Calculated properties

We ran DFT (r2SCAN) on Cl12Cs3Pt2Rb [P-4m2] (remark: without LO-TO splitting) and found that its maximum zone-center phonon frequency (no LO-TO splitting) is 332 cm⁻¹. When B2 RuTi [Pm-3m] (+3% [001] uniaxial strain, lateral dimensions fixed) is calculated with DFT (PBEsol), the electronic density of states near the Fermi level (within about 0.2 eV) is 0.271 states/eV per atom, the average vF is 6.345 10⁵ m/s, the total energy per atom referenced to zero strain is 15.71 meV/atom and the uniaxial stress (tension positive) is 11.57 GPa. When InGaSe3 [P63/mmc] is calculated with PET-MAD-S 1.6 (machine-learned potential), the G_Hill is 17.95 GPa, the aggregate Young's modulus Y (VRH) is 49.15 GPa, the elastic constant C11 is 85.30 GPa, the elastic constant C12 is 70.05 GPa, the elastic constant C13 is 36.18 GPa and the elastic constant C33 is 108.8 GPa. We ran DFT (r2SCAN) on NbO4Sb [Cmmm] (at a pressure of 4 GPa) and found that its frequency of the lowest Γ-point optical mode (negative values denote imaginary frequencies) is -258.7 cm⁻¹. We ran GW (G0W0@PBEsol) on AlB2N3 [P63mc] and found that its calculated Eg is 5.3 eV. When AgAlTe2 [P-3m1] (+3% isotropic strain within the (0001) plane) is calculated with DFT (PBE), the cell volume per atom is 26 A^3/atom. In experiments on unstrained AgAlTe2 (I-42d), the volume is 29.31 Å³/atom (diffraction). When cubic CoF6Zr is calculated with DFT (r2SCAN), the cell parameter a is 8.050 Å, the density is 3.364 g/cc, the avg. NN distance rNN is 2.012 Å and the distance from Zr to its farthest first-shell neighbor is 2.013 Å. As measured, it has a = 7.989 Å (diffraction). When AlB3N4 [Pmm2] (at a pressure of 2 GPa) is calculated with PBE0@PBE, the calculated Eg is 4.4 eV. When BBe2F2O3Rb [R32] (uniaxial strain ∥ [0001]: -1%) is calculated with mBJ, the conduction-band effective mass is 0.64 m_e. We ran DFT (LDA) on Cu2MgO4 [I41/a] and found that its cell volume per atom is 9 A^3/atom. We ran PET-OMAD-S (machine-learned potential) on BaPbS2 [R-3m] (uniaxial strain ∥ [11-20]: -2%) and found that its cell volume per atom is 29 A^3/atom. We ran r2SCAN+rVV10 on BaO9Pb2Sn3 [P4/mmm] (uniaxial strain ∥ [110]: +4.5%) (remark: doubtful) and found that its hole effective mass (harmonic mean over directions) is 1.411 m_e. When AgMn2InTe4 [I-42m] is calculated with rSCAN, the net spin moment is 0.0 μB/atom. When GeO8Si3 [Immm] ([010], [100] shear strain component = +4.5%) is calculated with DFT (PBEsol), the total energy per atom referenced to zero strain is 11.78 meV/atom and the shear stress τ is 10.15 GPa. When alpha-Ga2O3 [R-3c] (+2.4% biaxial strain in the (0001) plane) is calculated with DFT (r2SCAN), the cell parameter a is 5.106 Å, the c is 13.21 Å, the density is 6.261 g/cc, the avg. NN distance rNN is 1.951 Å, the shortest bond length from Ga to its first coordination sphere is 1.951 Å and the distance from Ga to its farthest first-shell neighbor is 2.095 Å. Experiment gives unstrained Ga2O3 (corundum type, R-3c) a = 4.98, c = 13.49 Å. Experiment gives unstrained Ga2O3 (α, corundum, R-3c) a density of 6.4666 g/cm³. When Cd2AsBr [R3m] (on the lattice of Cd2AsI) is calculated with PBE0, the calculated minimum direct band gap is 0.204 eV.